Computed values

BiSbTe3 (R3m) / hybrid DFT (HSE06) / theoretical Eg: 0.48 eV
CaB2C6 (Amm2) / hybrid DFT (HSE06) / theoretical minimum direct band gap: 0.94 eV
HgBeTe2 (I-42d) / hybrid DFT (HSE06) / mean atomic volume: 27.9 A^3/atom
Ca3Ga3N5 (P-1) / DFT (r2SCAN) / Eb (hydrogenic donor): 13.1 meV / donor Bohr radius: 30.8 Å / ε_static (point-charge screening): 17.8
CHfNb (No. 31) / DFT (r2SCAN) / shear modulus: 108 GPa / E-modulus: 277 GPa
La5N4 (No. 87) / DFT (r2SCAN) / shear modulus: 53 GPa / E-modulus: 131 GPa
AuK3Se2 (No. 167) / r²SCAN+rVV10 / Eb (hydrogenic donor): 253.1 meV / donor Bohr radius: 5.1 Å / ε_static (point-charge screening): 6.1
AgZnZr (No. 194), (21-30) surface plane / DFT (r2SCAN) / surface formation energy: 1.72 J/m²
B4TaW2 (No. 71), (112) surface plane / DFT (r2SCAN) / work function Φ: 4.57 eV
perovskite-type BRh3Y (No. 221), compare: elements / RPBE / RPBE equilibrium volume: 15.12 A^3/atom / ΔEf (RPBE): -0.774 eV/atom / RPBE max. site moment: 0.00 μB [observed: volume 14.44 Å³/atom (diffraction)]
anticotunnite Mg2Si / DFT (r2SCAN) / magnetization M: 0.00 Bohr magnetons per atom
BaCuFSe (No. 129) / DFT (r2SCAN) / electronic contribution to the dielectric constant from r2SCAN: 5.47
half-Heusler LuNiSb (No. 216), temperature: 300 / DFT (r2SCAN) / max. principal κL (300 K, BTE, r2SCAN): 11.21 W m⁻¹ K⁻¹ / direction-averaged phonon thermal conductivity of the isotopically pure crystal at 300 K from the Boltzmann transport equation with r2SCAN: 11.43 W m⁻¹ K⁻¹ / four-phonon contribution to the total scattering rate of heat-carrying phonons at 300 K (BTE, r2SCAN): 5.8 % / phonon MFP at 50% of cumulative κL at 300 K from the Boltzmann transport equation with r2SCAN: 51.9 nm / κL along a at 300 K (BTE, r2SCAN): 11.21 W m⁻¹ K⁻¹ / b-axis κl at T = 300 K obtained by solving the BTE with the r²SCAN functional: 11.21 W m⁻¹ K⁻¹ [observed: thermal conductivity 5.9 W/(m K) (polycrystal, 300 K, less the electrons' part, laser flash)]
BaSn2O3 (C2/c) / HSE06 (on a learned potential's structures, which DFT didn't relax again where its forces were small, with any size correction from that potential's own relaxations, and in HSE06's lattice) (remark: here with no correction for the supercell's size) / HSE06 hybrid-functional diffusion barrier of oxygen vacancies along the easiest route: 0.98 eV
As2InRb3 (No. 72) / hybrid DFT (HSE06) / theoretical Eg: 1.06 eV
CsSeTl (No. 129) / r²SCAN+rVV10 / mean atomic volume: 37.5 A^3/atom
HgMg2Se3 (No. 119) / DD-r²SCANH with spin-orbit coupling / offset of the lowest direct gap above the band gap computed with DD-r²SCANH: 0.00 eV
Cu9Mg2Y (No. 194), (10-13) surface plane / DFT (r2SCAN) / surface formation energy: 1.52 J/m²
AlMgY (No. 189), (11-21) surface plane / RPBE / H adsorption energy (RPBE): -0.76 eV
AgN2Zr4 (No. 63), (130) surface plane / DFT (r2SCAN) / work function Φ: 3.62 eV
4H-GaSe / r²SCAN+D4 / bulk modulus: 31 GPa [observed: GaSe (P-6m2): bulk modulus 28.6 GPa (the Reuss average, which is a lower bound, from measured elastic constants)]
O3Pb2 (No. 14), (20-1) surface plane / DFT (r2SCAN) / surface formation energy: 0.51 J/m²
Dy2Ge4Ta3 (No. 62), (101) surface plane / DFT (r2SCAN) / surface formation energy: 1.68 J/m²
GdCo3GaB (P6/mmm) / DFT (r2SCAN) / heat of formation: -0.38 eV/atom